Within DFT (PBEsol), MnFePdNi5 (P4/mmm) (-0.75% biaxial strain in the (001) plane) is found to have a mean density of states in a window of roughly ±0.2 eV centred on E_F of 0.768 states/eV per atom, a spin polarization around the Fermi energy of -35.00 %, a maximum local spin moment of 3.226 Bohr magnetons, a strain energy E_s of 1.095 meV per atom and a ⟨σ_∥⟩ (tension positive) of -1.967 GPa.
Within DFT (PBEsol), RhCo (R-3m) (at 1.5 GPa) is found to have a unit-cell parameter a of 2.602 Å, a unit-cell edge length c of 12.48 Å, a density ρ of 11.01 g/cm3, an average nearest-neighbour interatomic distance of 2.566 Å, a minimum first-shell distance around Rh of 2.566 Å and a maximum first-shell Rh–neighbour separation r_max of 2.602 Å.
Hf2ZrRuN4 (Pmmm) (at the lattice parameters of Hf2TiRuN4) was studied in SCAN, where its calculated E_g equals 0.00 eV.
Within DFT (PBE), TaZn2 (Fd-3m) (+1% uniaxial strain along [111]) is found to have a unit-cell parameter a of 7.110 Å, a density ρ of 11.52 g/cm3, an average nearest-neighbour interatomic distance of 2.651 Å, a minimum first-shell distance around Zn of 2.503 Å, a maximum first-shell Zn–neighbour separation r_max of 2.524 Å and a mean transverse normal strain of -0.243 %.
Within r2SCAN+rVV10, Al2B2N3Sb (P-6m2) is found to have a mean density of states in a window of roughly ±0.2 eV centred on E_F of 0.420 states/eV per atom.
Within SevenNet-0 (machine-learned potential), B20 CoGe (P213) is found to have a K_0 of 163 GPa.
ZnO (P42/mnm) (+2% uniaxial strain along [001], other dimensions held) was studied in RPBE (remark: without LO-TO splitting), where its highest phonon wavenumber at q = 0 (without LO–TO splitting) equals 525 cm⁻¹. Experimentally, ZnO (P63mc) has a highest zone-centre phonon of 552 cm⁻¹ (the silent B1 mode, at 10 K, by inelastic neutron scattering, on a single crystal).
Within DFT (r2SCAN), Ru4GeSi3 (R3) is found to have an average volume per atom of 13.3 Å³/atom.
Li7TaO6 (R3) (under uniaxial strain of +1.5% in the [1-100] direction) was studied in DFT (PBEsol), where its direction-averaged hole mass m_h (harmonic mean) equals 1.143 m0, its strain energy E_s equals 0.667 meV per atom and its σ (uniaxial, tension positive) equals 1.817 GPa.
Within DFT (PBE), PbHg3Se2Te2 (Pm) (remark: doubtful: the gap is so narrow that the bands may be inverted) is found to have a conduction-band effective mass of 0.13 m0.
Within DFT (PBEsol), SnSi2Ge3 (Imm2) (-2.4% biaxial strain in the (001) plane) is found to have an average volume per atom of 22.7 Å³/atom.
SnSiC2 (P3m1) was studied in DFT (PBEsol), where its conduction-band effective mass equals 0.33 m0.